monoclinic H1 Mn2 O4 [Pm, No. 6] / r²SCAN+U / B0: 139 GPa
hexagonal S8 V4 Y1 [P63/mmc, No. 194] / r²SCAN (remark: the magnetic order is undecided) / largest atomic magnetic moment: 0.99 μB / saturation magnetization: 0.00 T
orthorhombic Ga2 Te3 [Imm2, No. 44] / r²SCAN / V/N: 32.3 Å³ per atom
HfFeSi3 [Cmmm] / r²SCAN / net magnetization: 0.00 μ_B/atom
tetragonal Mo9 Si1 [P-4m2, No. 115], no spin / r²SCAN / ρ: 9.63 g/cm3 / atomization energy per atom: 5.58 eV atom⁻¹ / N(EF): 0.50 per eV per atom
FeInTh2AsO5 [P21/m] / r²SCAN / shear modulus of elasticity: 50 GPa / tensile modulus: 133 GPa
CoMoN2 [P63/mmc] / r²SCAN / calculated direct band gap: 0.07 eV / bandgap calculated with spin–orbit coupling (SOC): 0.05 eV
orthorhombic O5 Sr4 Zn1 [Pca21, No. 29] / r²SCAN / calculated bandgap energy: 2.77 eV
β-Li3PO4 / G0W0@r²SCAN, before the exciton / one-shot GW bandgap before subtracting the exciton binding energy: 9.90 eV
GeTcO4 [I41md], transition: Néel / HSE06 fit to orders / MFA antiferromagnetic ordering temperature T_N by total-energy mapping with the HSE06 hybrid functional: 331 K / Weiss temperature θ from exchange constants fitted to HSE06 spin-configuration energies: -435 K / width of the magnon spectrum from mapping HSE06 energies of magnetic orders onto a spin model: 56 meV / spin-wave velocity vsw from exchange constants fitted to magnetic orders in HSE06: 19.0 km/s
CsNiO2 [I-42d] / the RPA on the spins' coupling (on r²SCAN+U's orbitals) / E_AFM − EFM (RPA): -290 meV per magnetic atom / exchange coupling J through a single anion (RPA): -72.4 meV
tetragonal Al1 N6 Ta3 [P-4m2, No. 115] / r²SCAN / calculated direct band gap: 1.23 eV
HfMnZn2 [P63/mmc] / r²SCAN (remark: the magnetic order is undecided) / largest atomic magnetic moment: 3.98 μB / energy change from FM to the most stable non-FM ordering: -2 meV per magnetic atom
tetragonal Rh1 Sc2 [I4/mmm, No. 139] / r²SCAN / formation energy from the elements: -0.67 eV atom⁻¹
tetragonal Al1 Pt2 Zn1 [I4/mmm, No. 139] / r²SCAN / V/N: 14.2 Å³ per atom
Sm2CrNiSi4 [Pmmn], (111) surface / r²SCAN / surface energy σ: 1.53 J/m2
Ca2NiP2 [C2/m], no spin / r²SCAN+rVV10 / V/N: 19.0 Å³ per atom
orthorhombic N4 Nb2 Ni1 [Pmc21, No. 26] / r²SCAN / V/N: 11.2 Å³ per atom
Ti2TaVN6 [P4mm] / GGA-PBEsol / formation energy from the elements: -1.13 eV atom⁻¹
monoclinic Ca2 Fe1 La1 Mn1 Nb2 O12 Sr1 [Cc, No. 9] / HSE / average altermagnetic spin splitting (HSE06): 0.096 eV
monoclinic Fe1 N4 Sr3 Y1 [P21/m, No. 11] / r²SCAN / ρ: 4.57 g/cm3 / E_hull (compound itself excluded from the hull): 180 meV per atom / atomization energy per atom: 4.58 eV atom⁻¹
paramelaconite (Cu4O3) / r²SCAN+U / largest atomic magnetic moment: 0.64 μB / saturation magnetization: 0.00 T / energy change from FM to the most stable non-FM ordering: -18 meV per magnetic atom [measured: ordered moment 0.46 μB (single crystal, for Cu, single-crystal neutron diffraction)]
tetragonal Be1 Mn2 [I4/mcm, No. 140] / GGA-PBEsol / V/N: 9.2 Å³ per atom
monoclinic O2 Te1 Zn3 [P21, No. 4] / r²SCAN+rVV10 / ρ: 6.12 g/cm3 / E_hull (compound itself excluded from the hull): 81 meV per atom / atomization energy per atom: 3.42 eV atom⁻¹
triclinic Ag4 S3 Zn1 [P1, No. 1] / r²SCAN+rVV10 / net magnetization: 0.00 μ_B/atom
monoclinic Ga2 H4 K3 Mn1 O10 [C2, No. 5] / r²SCAN / B0: 23 GPa
monoclinic Hg1 I2 In2 Te3 [C2, No. 5], light: sun, lifetime: 1, gap: HSE06, bands: semilocal / a photovoltaic cell's simulation (drift-diffusion, with HSE06's gap and AMSET on r²SCAN's bands) / solar cell efficiency: 16.2 % / Voc under sunlight: 1.02 V / Isc per watt of incident sunlight: 195 mA/W / FF (solar illumination): 81 %
LiTi(HF2)F4 [P-1] / HSEsol / net magnetization: 0.00 μ_B/atom
monoclinic ordered GeSe0.5S0.5 [P21/m, No. 11] / TASK / calculated difference between the minimum direct gap and the fundamental gap with the TASK functional: 0.46 eV
cubic Ga1 K1 Sn7 [P-43m, No. 215] / r²SCAN+rVV10 / shear modulus of elasticity: 26 GPa / tensile modulus: 65 GPa
tetragonal B1 O4 W1 [I41/amd, No. 141] / r²SCAN / ρ: 8.09 g/cm3 / E_hull (compound itself excluded from the hull): 108 meV per atom / atomization energy per atom: 6.49 eV atom⁻¹
PtAu2ZrO5 [Pmn21] / r²SCAN / V/N: 14.0 Å³ per atom